{"compound": "YAlGeO5", "space_group": "Pbam", "method": "r²SCAN", "calculated lowest direct bandgap [eV]": 4.83}
{"compound": "CaSc2O4", "space_group": "Pnma", "lab value": "density 3.89 g/cm³", "method": "HSE", "calculated lowest direct bandgap [eV]": 5.25, "volumetric mass density [g/cc]": 3.92}
{"compound": "CuInGeSe4", "space_group": "I-4", "method": "HSE", "calculated lowest direct bandgap [eV]": 1.62}
{"compound": "MgWO4", "space_group": "P2/c", "lab value": "band gap 4.95 eV (77 K, excitation threshold of thermally stimulated luminescence)", "method": "HSE", "calculated lowest direct bandgap [eV]": 4.72}
{"compound": "SnGeCl2F2", "space_group": "Pc", "method": "HSE", "calculated lowest direct bandgap [eV]": 4.62}
{"compound": "HgO", "space_group": "C2/c", "method": "HSE", "calculated lowest direct bandgap [eV]": 2.50}
{"compound": "ScGaO3", "space_group": "R3c", "method": "HSE", "calculated lowest direct bandgap [eV]": 5.75}
{"compound": "half-Heusler TiNiSn", "space_group": "F-43m", "method": "HSE", "calculated lowest direct bandgap [eV]": 1.59}